Simulation summary

| Formula | Space group | Case | Functional | Remark | Result | measured |
|---|---|---|---|---|---|---|
| ordered In₀.₅Ga₀.₅S | No. 186 | - | GW (G₀W₀@PBE) | - | computed E_g 1.91 eV | - |
| Pt₃TeSe₅ | No. 156 | - | PBE+D3(BJ) | - | density of states N(E) averaged over approximately E_F ± 0.2 eV 0.284 states/eV per atom | - |
| Zr₂SiGeO₈ | No. 47 | under biaxial strain of -1.5% in the (010) plane | rigid-ion Morse (force field) | - | E_strained − E_unstrained 10.86 meV per atom; avg. in-plane stress (+ = tension) -10.93 GPa | - |
| BiSbSeTe₂ | No. 6 | +1.5% [010]/[100] shear strain | PBE+D3(BJ) | - | E_strained − E_unstrained 0.596 meV per atom; σ_shear 0.417 GPa | - |
| Bi3Sb | Cm | +0.75% uniaxial strain along [100] | PBE | - | cell volume per atom 35.8 Å³ per atom | - |
| CaMnS3 | P63mc | - | LDA | - | magnetic moment per atom 0.58 Bohr magnetons per atom | - |
| Nb₂ZrPdSi₄ | No. 6 | - | PET-OMat-S (machine-learned potential) | - | Voigt–Reuss–Hill shear modulus 52.65 GPa; E_Hill 139.5 GPa; Poisson's ratio (Voigt–Reuss–Hill average) 0.325; polycrystalline longitudinal elastic wave velocity v_l 5.646 km s⁻¹; S-wave velocity of the polycrystalline material 2.874 km s⁻¹; elastic Debye temperature θ_D 379.4 K | - |
| Sc₃Co₂Ge₃ | No. 63 | - | r²SCAN | - | longest Ge–X distance (X = first-shell neighbor) 2.452 Å | - |
| HfGeO4 | P-421m | - | PBEsol | - | m_e* 0.42 m_0 | - |
| NbMo₃Se₈ | No. 6 | - | r2SCAN+rVV10 | doubtful: it includes the strain energy of another functional's geometry | formation energy from the elements -0.68 eV atom⁻¹ | - |
| InScO₃ | No. 156 | +2.4% biaxial strain in (112̄0), no Poisson relaxation | GLLB-SC | - | m_e* 0.38 m_0 | - |
| TiVO₄ | No. 119 | at p = 16 GPa | LDA | - | density of states N(E) averaged over approximately E_F ± 0.2 eV 0.452 states/eV per atom; spin polarization ratio near the Fermi energy 62.61 %; maximum site-projected spin moment 0.632 Bohr magnetons | - |
| FeCo₃ | No. 25 | under biaxial strain of -3% in the (010) plane | PBE | - | cell volume per atom 10.7 Å³ per atom | - |
| GdCoNi₄ | No. 65 | uniaxial ε_[100] = +1.5%, ε_⊥ = 0 | PET-OMat-S (machine-learned potential) | - | E_strained − E_unstrained 1.933 meV per atom; tension-positive uniaxial stress 2.968 GPa | - |
| rock-salt potassium hydride | - | - | PET-OMAD-S (machine-learned potential) | - | cell volume per atom 22.0 Å³ per atom | volume = 23.15 Å³/atom (diffraction) |
| Zr₂NO | No. 166 | - | SevenNet-l3i5 (machine-learned potential) | - | formation energy from the elements -2.09 eV atom⁻¹ | - |